ordered Ba2Sn0.5Si0.5O4 in Pm was studied in r2SCAN, where its calculated E_g equals 3.83 eV.
Within HSE06, Ag3CuNi2Sn2 in Amm2 is found to have a N(E) within ~0.2 eV of E_F of 0.333 states/eV per atom.
Within PET-OMat-S (machine-learned potential), ordered Ga0.5Al0.5Sb in Pmm2 is found to have a Θ_D (elastic) of 264.0 K.
Within PBEsol, Cd2Zn4SeS5 in P1 (ε_[001] = +3%, uniaxial) is found to have a calculated minimum vertical band gap of 1.349 eV.
Within r²SCAN+rVV10, AsNS2F6 in C2/m is found to have a volume of 15.1 Å3/atom.
LiBSe2 in I-42d (at 4.5 GPa) was studied in BLYP (remark: without LO-TO splitting), where its highest-frequency Γ mode without LO–TO splitting equals 588 cm^-1.
Within r²SCAN+D3(BJ), TeSe2 in C2 (-2.25% biaxial strain in the (010) plane) (remark: doubtful: two programs disagree under rev-vdW-DF2) is found to have a calculated E_g of 0.71 eV.
ordered Zn0.2Hg0.8S0.8Te0.2 in I-4 was studied in r2SCAN, where its formation energy from the elements equals -0.35 eV atom⁻¹.
iron monoboride (FeB) in Cmcm was studied in r2SCAN (remark: without LO-TO splitting), where its highest-frequency Γ mode without LO–TO splitting equals 818 cm^-1.
Within PBEsol, Ag2LiGaF6 in Fm-3m is found to have a calculated E_g of 1.85 eV.
Within GLLB-SC, GeSi5 in P3m1 (-0.75% biaxial strain in the (0001) plane) is found to have a calculated E_g of 0.88 eV.
Within r2SCAN, Ca4Po3S in Pm-3m is found to have a frequency of the lowest Γ-point optical mode (negative values denote imaginary frequencies) of -85.35 cm^-1, a mean clamped-ion dielectric constant of 6.223, a mean long-wavelength refractive index of 2.495 and a birefringence Δn (n_e − n_o) of 0.000.
Within MACE-MPA-0 (machine-learned potential), Sc2HfCu in P4/mmm (remark: without LO-TO splitting) is found to have a highest-frequency Γ mode without LO–TO splitting of 171 cm^-1.
Within r2SCAN, Cs2SnClBr5 in I4mm is found to have a formation energy from the elements of -1.61 eV atom⁻¹.
RbMgTeI in P3m1 was studied in PET-OMAD-S (machine-learned potential), where its compression modulus equals 20 GPa.
Within PBEsol, YTaO4 in P4/nbm is found to have a conduction-band effective mass of 2.85 m_0.
Within HSE06, V5Au in Cmmm is found to have a volume of 13.7 Å3/atom.
ordered Zn0.5Hg0.5SnP1.5Sb0.5 in P1 was studied in PBEsol, where its formation energy from the elements equals -0.04 eV atom⁻¹.
Within PET-MAD-S 1.6 (machine-learned potential), KRhTe2 in R-3m is found to have a frequency of the lowest Γ-point optical mode (negative values denote imaginary frequencies) of 89.69 cm^-1.
Within mBEEF, Mg2CdO3 in P-3m1 (under biaxial strain of +1.6% in the (10-10) plane) is found to have a volume of 10.8 Å3/atom.
Within SevenNet-0 (machine-learned potential), trichromium silicide (Cr3Si) in Fm-3m (ε_[001] = -0.8%, uniaxial) is found to have a volume of 11.3 Å3/atom. As measured, unstrained Cr3Si (Pm-3n) has a volume of 11.81 Å³/atom (diffraction).
Within PBEsol, SrPd4Ag in F-43m is found to have a compression modulus of 120 GPa.
Within PBEsol, Cs2LaBiS4 in P2/m is found to have a polycrystalline transverse sound velocity of 2.079 km/s and a Θ_D (elastic) of 220.4 K.
Within PBEsol, CuSbTe in Pnma is found to have a volume of 27.7 Å3/atom.